First-principles data

Mn2SeSO8 (space group Amm2, orthorhombic), moments aligned ferromagnetically by r²SCAN => computed band-gap energy 1.76 eV
cristobalite-like BPO4, +1.5% isotropic strain within the (001) plane by PBEsol => minimum optical phonon frequency ω_min at the Γ point (imaginary modes negative) 216.9 cm-1
MoN (space group P-62m, hexagonal) by PW91 => near-Fermi-level density of states (DOS, window half-width ≈ 0.2 eV) 0.874 states/eV per atom
MnPS3 (space group C2/m, monoclinic) by HSE06 => computed Eg^dir 2.861 eV, maximum local spin moment 4.444 μB; vs measured: optical gap 2.94 eV (with localised transitions between d levels at lower energies, at 5 K), ordered moment 4.43 μB (for Mn, by neutron diffraction)
InSc2BN4 (space group P3m1, trigonal) by r²SCAN => computed band-gap energy 1.25 eV
Ir2Pd (space group I4/mmm) by SCAN => mean atomic volume 14.0 Å^3/atom
Al2SeS, two-dimensional structure, biaxial strain ε∥ = +1.5% by PBEsol => electron affinity 4.09 eV
La2FeAlO6 (space group P4/mmm, tetragonal) by SCAN (remark: doubtful) => maximum local spin moment 2.318 μB
CuAl3 (space group Pm-3m, cubic) by LDA (remark: without LO-TO splitting) => top zone-centre optical mode 345 cm-1
BaCaFe2O6 (space group P4/mmm, tetragonal), (001)-layered antiferromagnetic order by PBEsol => mean atomic volume 11.2 Å^3/atom
Fe2PCl (space group P4mm) by rev-vdW-DF2 => near-Fermi-level density of states (DOS, window half-width ≈ 0.2 eV) 0.672 states/eV per atom, mean magnitude of the group velocity on the Fermi surface 2.321 10⁵ m/s, spin polarization near EF -23.65 %, maximum local spin moment 2.077 μB
GeSb2Se2Te2, two-dimensional structure by TPSS (remark: doubtful) => electron affinity 5.22 eV
Pt2SnTe6 (space group P-3m1, trigonal) by PBE+D3(BJ)-ATM => computed band-gap energy 0.00 eV
Ca2ScTaO6 (space group Pmm2, orthorhombic) by PBEsol (remark: doubtful: it includes the strain energy of another functional's geometry) => ΔHf -3.16 eV atom⁻¹
AlB2N2P (space group P3m1) by PBEsol (remark: doubtful) => harmonic average of the effective mass of holes over crystal directions 0.372 m0
MnNi4Co5 (space group P3m1) by PBEsol => total magnetic moment per atom 0.91 μB per atom
WZ AlAs by PBE => low-frequency dielectric constant 11.5; vs measured: AlAs (zincblende, F-43m): static permittivity 10.1 (298 K)
3R-MoSe2, -1% isotropic strain within the (0001) plane by HSE06@PBE => computed Eg^dir 2.153 eV; vs measured: unstrained MoSe2 (P63/mmc): smallest direct gap 1.42 eV (bulk)
Ag5As (space group R32) by PBE+D3 => DOS at the Fermi level 0.243 states/eV per atom
GaB3N2P2 (space group P-6m2) by r2SCAN+rVV10 => computed band-gap energy 0.85 eV
CGeSi (space group P3m1, trigonal) by PBEsol => computed band-gap energy 0.00 eV
Li3ScF2Cl4 (space group I4/mmm, tetragonal) by PBE => computed Eg^dir 4.227 eV
TaNb2VO10 (space group Pm, monoclinic), ε = +1.5% along [100], all other strain components zero by PBE+D3(BJ) => harmonic average of the effective mass of holes over crystal directions 2.103 m0, elastic strain energy 1.296 meV/atom, uniaxial stress (tension positive) 2.666 GPa
Na4CdTl3 (space group P-4m2), -2% biaxial strain in the (100) plane by PBE => near-Fermi-level density of states (DOS, window half-width ≈ 0.2 eV) 0.275 states/eV per atom, elastic strain energy 3.069 meV/atom, half-trace of the in-plane stress tensor (compression negative) -0.938 GPa
CuCoNi2 (space group R-3m, rhombohedral) by EAM (force field) => shear modulus (VRH average) 74.51 GPa, VRH-averaged elastic modulus E 193.6 GPa, elastic tensor component C11 287.3 GPa, elastic tensor component C12 111.5 GPa, elastic tensor component C13 86.45 GPa, elastic tensor component C33 302.1 GPa
BeGeP2 (space group I-42d), +3% uniaxial strain along [001] by PBEsol (remark: without LO-TO splitting) => top zone-centre optical mode 603 cm-1
SrCaTiFeO6 (space group F-43m, cubic), lattice fixed to that of SrCaZrFeO6 by PBE (remark: doubtful) => total magnetic moment per atom 0.32 μB per atom
BaSrHfNbO6 (space group I-4m2, tetragonal) by PBE => computed band-gap energy 0.00 eV
Cd2SSe (space group R3m, rhombohedral) by PBE => computed band-gap energy 0.63 eV
LaHg2 (space group P6/mmm, hexagonal) by PBE => mean atomic volume 27.1 Å^3/atom; vs measured: volume 25.83 Å³/atom (diffraction)
Zr2NbN3 (space group P-3m1, trigonal), -2% isotropic strain within the (0001) plane by PBEsol => εzz (z normal to the (0001) plane) 1.992 %
full-Heusler FeCo2In, P = 3 GPa by PBE => mean atomic volume 13.1 Å^3/atom; vs measured: FeCo2In (Fm-3m) at ambient pressure: volume 11.67 Å³/atom (diffraction)